Simulation summary

We ran PBE on C5Ta4Zr (C2/m, no. 12) and found that its N(E) within ~0.2 eV of EF is 0.287 states/eV per atom.
When NbO6Pb2Zr (P4/mmm, no. 123) is calculated with LDA, the N(E) within ~0.2 eV of EF is 0.373 states/eV per atom.
We ran PBE on MnP-type GePt (Pnma, no. 62) (-0.5% biaxial strain in the (001) plane) and found that its N(E) within ~0.2 eV of EF is 0.275 states/eV per atom, its elastic strain energy is 0.538 meV/atom and its mean in-plane stress σ∥ (positive = tensile) is -1.073 GPa.
When TaNiSi (F-43m) is calculated with PBE, the N(E) within ~0.2 eV of EF is 0.714 states/eV per atom and the ⟨vF⟩ is 3.888 10⁵ m/s.
We ran PBE on ordered W0.8Mo0.2 (C2/m, no. 12) (+2.4% biaxial strain in the (100) plane, other dimensions held) and found that its N(E) within ~0.2 eV of EF is 0.498 states/eV per atom, its elastic strain energy is 37.30 meV/atom and its mean in-plane stress σ∥ (positive = tensile) is 14.72 GPa.
When EuScAl8 (C2/m) (-2.25% uniaxial strain along [010], other dimensions held) is calculated with LDA, the N(E) within ~0.2 eV of EF is 0.524 states/eV per atom, the spin polarisation in the vicinity of the Fermi level is 15.69 %, the largest atomic spin magnetic moment is 6.506 μB, the elastic strain energy is 3.153 meV/atom and the uniaxial stress (tension positive) is -2.322 GPa.
We ran PBE on AlB2-type VB2 (P6/mmm) (-3% biaxial strain in the (0001) plane, other dimensions held) and found that its N(E) within ~0.2 eV of EF is 0.405 states/eV per atom, its ⟨vF⟩ is 4.999 10⁵ m/s, its elastic strain energy is 37.98 meV/atom and its mean in-plane stress σ∥ (positive = tensile) is -27.41 GPa.
We ran LDA on ordered Cd0.1Zn0.9 (Amm2, no. 38) (at 2.5 GPa) and found that its N(E) within ~0.2 eV of EF is 0.225 states/eV per atom.
We ran LDA on Ga2Hf (P6/mmm, no. 191) (remark: doubtful: it relaxed to a cell whose proportions differ from the given one's by over 8%) and found that its N(E) within ~0.2 eV of EF is 0.169 states/eV per atom and its ⟨vF⟩ is 5.895 10⁵ m/s.
We ran PBE on CrNiSe2 (P-3m1, no. 164) (remark: doubtful) and found that its N(E) within ~0.2 eV of EF is 0.573 states/eV per atom, its ⟨vF⟩ is 3.376 10⁵ m/s, its spin polarisation in the vicinity of the Fermi level is 53.07 % and its largest atomic spin magnetic moment is 2.729 μB.
We ran PBE on FeNi (Cm, no. 8) (+2% biaxial strain in the (001) plane) and found that its N(E) within ~0.2 eV of EF is 0.780 states/eV per atom, its spin polarisation in the vicinity of the Fermi level is -57.14 %, its largest atomic spin magnetic moment is 2.726 μB, its elastic strain energy is 6.086 meV/atom and its mean in-plane stress σ∥ (positive = tensile) is 4.292 GPa. Experimentally, unstrained FeNi (alloy, Fm-3m) has an ordered moment of 2.6 μB (for Fe, neutron diffuse scattering).
We ran PBEsol on In3NiPd (P3m1, no. 156) (-0.75% uniaxial strain along [11-20]) and found that its N(E) within ~0.2 eV of EF is 0.305 states/eV per atom, its elastic strain energy is 0.344 meV/atom and its uniaxial stress (tension positive) is -0.816 GPa.
We ran PBE on PbSiCSn (R3m) (on the lattice of GeSiCSn) and found that its N(E) within ~0.2 eV of EF is 0.310 states/eV per atom.
We ran PBEsol on SbTi (Fm-3m, no. 225) and found that its N(E) within ~0.2 eV of EF is 1.014 states/eV per atom, its ⟨vF⟩ is 3.586 10⁵ m/s and its energy difference ΔE with respect to the P63/mmc phase is 161.2 meV/atom.
When AlGeHPb (P3m1, no. 156) (+3% uniaxial strain along [0001], other dimensions held) is calculated with LDA, the N(E) within ~0.2 eV of EF is 0.136 states/eV per atom, the elastic strain energy is 2.916 meV/atom and the uniaxial stress (tension positive) is 1.613 GPa.
When CuIr4Pd (P4/mmm, no. 123) is calculated with PBE (remark: doubtful), the N(E) within ~0.2 eV of EF is 1.414 states/eV per atom.